First-principles data

[r2SCAN meta-GGA] CaLaAgCu (F4̄3m, No. 216): heat of formation = -0.2 eV atom⁻¹
[GGA-PBEsol] Ba₂IrZnO₆ (Fm3̄m, No. 225), biaxial ε∥ = +1%, (001) plane (remark: not the ground state): volume = 13 Å3/atom
[r2SCAN meta-GGA] Sc₃PS₂ (C2/m, No. 12): volume = 18 Å3/atom
[GGA-PBEsol] ordered Ba₀.₅Sr₀.₅AgP (P3̄m1, No. 164): volume = 24 Å3/atom
[PET-MAD-S 1.6 (machine-learned potential)] SrMgPd₆ (P4/mmm, No. 123): B0 = 103 GPa
[r2SCAN meta-GGA] KNbF₆ (Fm3̄m, No. 225): heat of formation = -3.4 eV atom⁻¹
[M06-HF] Zr₂N₂O (I4/mmm, No. 139): computed minimum vertical band gap = 8.718 eV
[GGA-PBEsol] TiAgZn2 (Fm-3m): DOS near EF (about ±0.2 eV) = 0.621 states/eV per atom, average band velocity magnitude at EF = 3.340 10⁵ m/s
[GGA-PBEsol] ordered Sr₀.₅Ca₀.₅Te (R3̄m, No. 166): G_VRH = 23.32 GPa, Hill-averaged Young's modulus = 58.09 GPa, elastic constant C11 = 67.09 GPa, elastic constant C12 = 19.77 GPa, elastic constant C13 = 27.00 GPa
[r2SCAN meta-GGA] scheelite-type ScVO₄ (I4₁/a, No. 88), biaxial ε∥ = -0.75%, (001) plane: a-axis length = 4.815 Å, length of lattice vector c = 10.70 Å, mass per unit volume = 4.283 g/cc, nearest-neighbor distance averaged over all atoms = 1.798 Å, minimum first-shell distance around V = 1.724 Å, longest center-to-vertex distance in the V coordination polyhedron = 1.724 Å [measured: unstrained ScVO4 (I41/amd): density 3600 kg/m³]
[HSE06 hybrid DFT] CoPtSe₄ (P2/m, No. 10): computed energy band gap = 0.0 eV
[MACE-MPA-0+D3(BJ) (machine-learned potential)] BiSb₃S₄Te₂ (Cm, No. 8), ε_[010] = +2%, uniaxial: lowest optical phonon frequency at Γ (imaginary shown as negative) = 43.95 cm⁻¹
[GGA-PBEsol] Sr₂V₂O₇ (C2/m, No. 12), fixed Ba₂V₂O₇ cell: computed energy band gap = 3.2 eV [measured: unstrained Sr2V2O7 (P-1): band gap 2.97 eV (powder, UV-visible absorption edge)]
[r2SCAN meta-GGA] InSb-IV (Cmcm, No. 63) (remark: without LO-TO splitting): highest phonon wavenumber at q = 0 (without LO–TO splitting) = 159 cm⁻¹ [measured: InSb (zinc blende, F-43m): highest zone-centre phonon 180 cm⁻¹ (Raman spectroscopy)]
[HISS] TiWNbC₃ (P3m1, No. 156): computed energy band gap = 0.0 eV
[PET-OMat-S (machine-learned potential)] Ag₂HgSiSe₃Te (Cm, No. 8) (remark: without LO-TO splitting): highest phonon wavenumber at q = 0 (without LO–TO splitting) = 373 cm⁻¹
[WC] ordered In₀.₂₅Ga₀.₂₅Al₀.₅N (P4̄2m, No. 111), biaxial ε∥ = +2%, (001) plane: computed minimum vertical band gap = 1.815 eV
[GGA-PBEsol] ordered Sr₀.₅Ca₀.₅Ag₂S₂ (C2/m, No. 12): computed energy band gap = 0.7 eV
[r2SCAN meta-GGA] ZnIn₂Te₄ (P4̄2m, No. 111): mass per unit volume = 5.565 g/cc, nearest-neighbor distance averaged over all atoms = 2.715 Å, a-axis length = 6.236 Å, length of lattice vector c = 6.180 Å, average nearest-neighbor distance at the 4-coordinate In site = 2.817 Å [measured: ZnIn2Te4 (defect chalcopyrite, I-4): density 5.83 g/cm³]
[AM05] MoN (P6₃/mmc, No. 194), ε_[0001] = +1.5%, uniaxial: volume = 10 Å3/atom [measured: unstrained MoN (P63mc): volume 10.01 Å³/atom (diffraction)]
[MACE-MPA-0 (machine-learned potential)] Ga₂AlP₂As (P3̄m1, No. 164), pressure: 1.5 GPa: lowest optical phonon frequency at Γ (imaginary shown as negative) = 89.77 cm⁻¹
[MACE-MPA-0 (machine-learned potential)] NiSiP₂ (C2, No. 5): volume = 17 Å3/atom
[r2SCAN+SOC] RhPtAl2 (Cmmm): DOS near EF (about ±0.2 eV) = 0.313 states/eV per atom, average band velocity magnitude at EF = 7.190 10⁵ m/s, relative energy vs. the I4/mmm polymorph = 15.80 meV atom⁻¹
[GGA-PBEsol] MgCd₃Zn₂Se₆ (P3m1, No. 156) (remark: without LO-TO splitting): highest phonon wavenumber at q = 0 (without LO–TO splitting) = 306 cm⁻¹